{"compound": "PbMgS2", "space_group": "No. 122", "method": "PBEsol", "volume [Å³/atom]": 27.9}
{"compound": "La2YScO6", "space_group": "No. 187", "method": "SOGGA", "volume [Å³/atom]": 19.2}
{"compound": "Ba5Bi2OTe", "space_group": "P4/mmm", "method": "r2SCAN", "volume [Å³/atom]": 39.5}
{"compound": "CuInSn", "space_group": "No. 216", "method": "MS-PBEl", "volume [Å³/atom]": 21.2}
{"compound": "BaSrPbF6", "space_group": "No. 44", "system": "-1% uniaxial strain along [100]", "method": "PBEsol", "volume [Å³/atom]": 17.4}
{"compound": "Ru6CoNi", "space_group": "No. 200", "method": "r2SCAN", "volume [Å³/atom]": 13.2}
{"compound": "yttrium iodide", "space_group": "No. 176", "method": "PBEsol+U", "volume [Å³/atom]": 40.6, "lab value": "YI3 (R-3): volume = 42.23 Å³/atom (293 K, diffraction)"}
{"compound": "UCu2P2O10", "space_group": "No. 12", "system": "+3% biaxial strain in the (010) plane", "method": "SevenNet-0 (machine-learned potential)", "volume [Å³/atom]": 14.1}
{"compound": "hexagonal sodium carbonate", "system": "-1% biaxial strain in the (0001) plane", "method": "PBEsol", "volume [Å³/atom]": 12.1, "lab value": "unstrained Na2CO3 (C2/m): volume = 11.56 Å³/atom (295 K, diffraction)"}
{"compound": "WCu2Al", "space_group": "No. 123", "method": "PET-OMat-S (machine-learned potential)", "volume [Å³/atom]": 13.4}
{"compound": "Sr3CaAg8", "space_group": "C2", "system": "at 1 GPa", "method": "PET-OMat-S (machine-learned potential)", "volume [Å³/atom]": 25.1}
{"compound": "HfZrVTe6", "space_group": "Cm", "system": "spins alternating (001) planes", "method": "rVV10", "volume [Å³/atom]": 29.9}